Simulation summary

Crystal & Symmetry & Case & Method & Remark & Result & observed \\
\hline
Ir1 N2 Ti4 & No. 63 & iridium-193 Mössbauer spectra & DFT (r2SCAN) & - & quadrupole splitting (Ir) 3.73 mm/s; field gradient Vzz (Ir) 21.1 ×10²¹ V/m²; field gradient's asymmetry (Ir) 0.96 & - \\
rock-salt PbTe & - & Te_Pb & hybrid DFT (HSE06) & further charges may be stable & zero phonon line (electron capture at charge +2) 0.60 eV & - \\
Al1 Rb6 S4 & No. 186 & - & r²SCAN+rVV10 & - & energy above hull 0.0 meV/atom; cohesive energy 3.22 eV/atom; density 3.07 g/cm³ & - \\
Rb2MgPaS4 & P2/m & - & r²SCAN+rVV10 & - & computed band gap 0.39 eV & - \\
C18H16FeNO3Re & P-1 & - & r²SCAN+rVV10 & - & mean Bader charge (H) 0.06 e; mean Bader charge (C) -0.03 e & - \\
C₂₈H₂₆FeN₄O₁₈ & No. 2 & - & r²SCAN+rVV10 & - & field gradient Vzz (Fe) 10.0 ×10²¹ V/m²; field gradient's asymmetry (Fe) 0.83 & - \\
Co1 Mn1 Ta4 & No. 97 & - & DFT (r2SCAN) & - & Curie temperature 286 K & - \\
Al1 Au2 Nb2 & No. 65 & gold-197 Mössbauer spectra & DFT (r2SCAN) & - & quadrupole splitting (Au) 2.51 mm/s; field gradient Vzz (Au) 22.6 ×10²¹ V/m²; field gradient's asymmetry (Au) 0.55 & - \\
F1 O2 Sb1 & No. 9 & Oᵢ & hybrid DFT (HSE06) & - & transition level above valence band (0/-2) 2.52 eV; transition level below conduction band (0/-2) 0.72 eV & - \\
BiSb7Te12 & C2/m & interstitial Sb & hybrid DFT (HSE06) & - & transition level above valence band (+3/+1) 0.35 eV; transition level below conduction band (+3/+1) 0.14 eV & - \\
Al1 Cu1 Hg2 Te4 & No. 31 & Fe_Cu & hybrid DFT (HSE06) & - & transition level above valence band (+1/0) 0.89 eV; transition level below conduction band (+1/0) 0.12 eV & - \\
Co1 O6 Ta1 W1 & No. 102 & - & DFT (r2SCAN) & - & Neel temperature 94 K; mean field temperature 201 K; magnon bandwidth 126 meV; fastest magnon speed 10 km/s; slowest magnon speed 4.8 km/s & - \\
F8 Na3 Pa1 & No. 139 & - & GW (G0W0@r²SCAN) & - & computed least direct gap 8.96 eV; computed band gap with spin-orbit coupling 8.72 eV; computed least direct gap with spin-orbit coupling 8.74 eV & - \\
Bi4 Se3 Te3 & No. 8 & conduction-band electrons & r²SCAN + SOC & The undoped crystal's own electrons and holes change the coefficient by 10 μV/K or more up to 10¹⁸ per cm³ at 300 K, up to 10¹⁹ at 600 K and up to 10²⁰ at 900 K, and the second set's often at heavier doping and lower temperature too. Those values hang on the gap, and on giving electrons and holes the same relaxation time. r2SCAN usually makes a gap too narrow. HSE06 gives these bands a gap of 0.21 eV & Seebeck coefficient at 900 K (doping 1e+18 per cm³) -19 μV/K & - \\
Au2 In4 Pt1 & No. 2 & - & DFT (r2SCAN) & - & field gradient Vzz (Pt) -15.9 ×10²¹ V/m²; field gradient's asymmetry (Pt) 0.55; field gradient Vzz (Au) -27.1 ×10²¹ V/m²; field gradient's asymmetry (Au) 0.05; quadrupole coupling size (Au) 359 MHz; highest NQR line (Au) 179 MHz & - \\
K3 O1 & No. 148 & - & r²SCAN+rVV10 & - & volume 39.6 Å³/atom & - \\
Mg1 O5 Zn4 & No. 156 & - & GW (G0W0@r²SCAN) & - & computed least direct gap 3.42 eV; computed band gap with spin-orbit coupling 3.40 eV; computed least direct gap with spin-orbit coupling 3.40 eV & Zn0.8Mg0.2O (alloy, Fm-3m): smallest direct gap = 4.73 eV (film, abstract says band gap); Zn0.8Mg0.2O (alloy, wurtzite, P63mc): optical gap = 3.75 eV (film, 300 K, nominal composition, Mg fraction 0.1725 by EDX, Tauc plot of absorption) \\
Au2 Cu1 La8 & No. 12 & gold-197 Mössbauer spectra & DFT (r2SCAN) & - & quadrupole splitting (Au) 2.30 mm/s; field gradient Vzz (Au) 21.3 ×10²¹ V/m²; field gradient's asymmetry (Au) 0.34 & - \\
Au1 C1 Mn2 & No. 194 & gold-197 Mössbauer spectra & DFT (r2SCAN) & - & quadrupole splitting (Au) -1.71 mm/s; field gradient Vzz (Au) -16.2 ×10²¹ V/m²; field gradient's asymmetry (Au) 0.00 & - \\
Ru5 V7 & No. 65 & - & r²SCAN + SOC & - & magnetic anisotropy constant 0.061 MJ/m³; magnetic anisotropy energy 0.0087 meV per magnetic atom & - \\
Pd1 Pt1 Sc1 & No. 63 & - & DFT (r2SCAN) & - & field gradient Vzz (Pt) -26.8 ×10²¹ V/m²; field gradient's asymmetry (Pt) 0.52 & - \\
3R-CuAlO₂ & - & at the r²SCAN equilibrium geometry & r²SCAN with independent particles and G0W0's gap & - & electronic permittivity 4.62 & electronic permittivity = 3.6 (single crystal, along c, refractive index from interference fringes) \\
Fe2 Ge1 La1 N1 & No. 63 & - & DFT (r2SCAN) & - & field gradient Vzz (Ge) -1.04 ×10²¹ V/m²; field gradient's asymmetry (Ge) 1; quadrupole coupling size (Ge) 4.94 MHz; highest NQR line (Ge) 0.752 MHz; field gradient's asymmetry (N) 0.02 & - \\
breathing pyrochlore LiGaCr₄S₈ & - & - & r²SCAN + SOC & - & orbital moments (spins along c, Cr) -0.016 μB; orbital moments (spins along a, Cr) -0.016 μB & - \\